Simulation summary

Formula; Space group; System; Theory; Atomic volume [Å3/atom]; measured
AlB2-type zirconium boride; -; -; vdW-DF-cx; 10.2; volume = 10.18 Å³/atom (diffraction)
zinc-blende gallium monoarsenide; -; +3% uniaxial deformation along [001]; Tersoff (force field); 22.9; unstrained GaAs (F-43m): volume = 22.59 Å³/atom (diffraction)
cubic boron nitride; -; pressurized to 16 GPa; WC; 5.6; BN (F-43m) at ambient pressure: volume = 5.91 Å³/atom (diffraction)
xenotime-type lutetium orthoarsenate; -; -; PBE; 13.1; volume = 12.53 Å³/atom (diffraction)
B20 AlPt; -; pressurized to 1.5 GPa; PW91; 14.7; -
3C-carborundum; -; pressurized to 3 GPa; GFN1-xTB (tight binding); 11.1; SiC (F-43m) at ambient pressure: volume = 10.35 Å³/atom (diffraction)
OsO2; P42/mnm; -; PBEsol; 10.5; volume = 10.75 Å³/atom (diffraction)
ordered Sc0.5Al0.5N; R-3m, rhombohedral; -; LDA; 9.5; -
MgCaGe; F-43m, cubic; -; PBEsol; 25.2; -
rock-salt scandium monosulphide; Fm-3m, cubic; (111) in-plane biaxial strain of +1%; PBEsol; 17.2; unstrained ScS (Fm-3m): volume = 17.23 Å³/atom (diffraction)
rhombohedral perovskite potassium metaniobate; -; -; optB88-vdW; 13.3; KNbO3 (P4mm): volume = 12.98 Å³/atom (diffraction)
ordered Zn0.25Hg0.75Se; P-43m, cubic; -; PBEsol; 27.2; -
rock-salt TiC; Fm-3m; at 12 GPa; GFN1-xTB (tight binding); 9.4; TiC (Fm-3m) at ambient pressure: volume = 10.13 Å³/atom (diffraction)
PtYP; F-43m, cubic; -; r2SCAN; 20.6; -
Al6WTi; Cmmm, orthorhombic; -; PBEsol; 15.1; -
zinc silicon nitride; R3m, rhombohedral; -; PET-OMAD-S (machine-learned potential); 10.5; -
GeSi3; P-4m2; +2.4% biaxial strain in the (110) plane; GFN1-xTB (tight binding); 23.1; -
fcc metallic silver; -; -; PET-MAD-S 1.6 (machine-learned potential); 17.5; volume = 17.05 Å³/atom (293 K, diffraction)
TiSiC2; P3m1; +2% uniaxial strain along [1-100]; PBE; 12.0; -
YScCu2; Fm-3m; -; PET-OMAD-S (machine-learned potential); 18.4; -
CuZn; P63/mmc, hexagonal; -; PET-MAD-S 1.6 (machine-learned potential); 12.5; CuZn (Pm-3m): volume = 12.77 Å³/atom (diffraction)
D022 Ga3Ta; -; -; PBEsol; 15.4; volume = 16.05 Å³/atom (diffraction)
zinc-blende gallium monophosphide; F-43m, cubic; (001) in-plane biaxial strain of +2.4%; PET-OMAD-S (machine-learned potential); 20.6; unstrained GaP (F-43m): volume = 20.24 Å³/atom (diffraction)
HfTaC2; P4/mmm; -; PBE; 11.8; -